DFT results

[PET-OMAD-S (machine-learned potential)] rhombohedral WTi₄C₅ in #166: mean atomic volume = 9.9 Å³ per atom
[PBE+D4] rhombohedral In₄TeSeS₂ in #160: mean atomic volume = 29.0 Å³ per atom
[LDA] Ga2AlP2Sb in P3m1: mean atomic volume = 22.5 Å³ per atom
[PET-MAD-S 1.6 (machine-learned potential)] stumpflite (PtSb), started as P63/mmc: mean atomic volume = 20.9 Å³ per atom [measured: volume 20.20 Å³/atom (diffraction)]